DFT results

At the DFT (PBE) level, a neutral aluminum-site vacancy (site 3 of 4) in InGaAl₄N₆ [P3m1, #156] (cell size N_atoms = 36) (remark: doubtful: the moment doesn't fit the electron count, so bands are partly filled on this k-mesh) shows a total magnetic moment per cell of 1.894 μB and a maximum local spin moment of 0.432 μB.
At the PBE+D3 level, In₃GaN₄ [P4̄3m, #215] shows a formation energy of -0.22 eV/atom.
At the DFT (PBE) level, B1 magnesium oxide shows an isotropic shear modulus μ (Hill approximation) of 120.0 GPa, a VRH Young's modulus of 285.2 GPa, a C11 of 275.3 GPa, a C12 of 91.17 GPa, a C44 of 143.3 GPa and a largest normal-mode wavenumber at the simulation cell's Brillouin-zone center of 533.2 cm-1. When it is measured, the shear modulus is 132 GPa (298 K), the Young's modulus is 310 GPa (NaCl type, polycrystal), the C11 is 297.8 GPa (293 K), the C12 is 95.1 GPa (rock salt, single crystal, 300 K, Brillouin light scattering with XRD) and the C44 is 155 GPa (cubic, single crystal, 298 K).
According to HSE06@PBE, the BaCa₂F₆ (101̄0) surface [P3̄m1, #164] (7.0 Å slab) has an E_vac − E_VBM of 9.04 eV.
According to RPBE+D3, Ga₂AlAs₃ [P3m1, #156] has a calculated widest gap in the density of states around E_F of 0.591 eV and a calculated energy gap between occupied and unoccupied states of 0.591 eV.
At the optB88-vdW level, scandium-site hafnium in Sc₄Ir₇Si₆ [Im3̄m, #229] (1 out of 8) (remark: doubtful: it includes the strain energy of another functional's geometry) shows an energy of substitution of 0.15 eV.
At the DFT (PBEsol) level, the rutile germanium dioxide (100) surface (6.6 Å slab) shows a specific surface energy of 1.10 J m⁻².
According to DFT (PBEsol), FeCoPd4 [Cm] has a maximum local spin moment of 3.047 μB and a formation energy referenced to the Cm phases of FeCo₅ and FePd₅ of 15.17 meV per atom.
According to DFT (PBE), the Fe₂Ni (101̄1) surface [P3̄m1, #164] (9.9 Å slab) has a work function Φ of 4.65 eV.
At the DFT (PBEsol) level, a nanosheet of Hf₄S₃Te₃Se₂ shows a work function Φ of 5.03 eV.
At the DFT-LDA level, the (112̄0) facet of zinc tin nitride (ZnSnN₂) [P6̄m2, #187] (7.3 Å slab) shows a specific surface energy of 1.25 J m⁻².
At the WC level, a (001)-oriented film of calcium monosilicide (CaSi) (thickness of about 8 Å, with substitution of the outermost Ca by La) shows an average DOS within approximately ±0.2 eV of the Fermi level of 0.453 states/eV per atom.
At the DFT (r2SCAN) level, a neutral O interstitial in NbC [P63/mmc] (36-atom cell, Nb-rich) (remark: doubtful: it includes the strain energy of another functional's geometry) shows an E_f of 0.90 eV.
According to PW91, the CdHgTe₂ (112̄0) surface [P3m1, #156] (11.7 Å slab) has a calculated minimum vertical band gap of 1.032 eV.
According to PBE+rVV10L, the MgTiN₂ (001) surface [Pnma, #62] (10.7 Å slab) has an E_vac − E_CBM of 2.89 eV.
At the PET-MAD-S 1.6 (machine-learned potential) level, Mg3Cd4Hg2Zn3S12 [P31m] shows a K_0 of 61 GPa.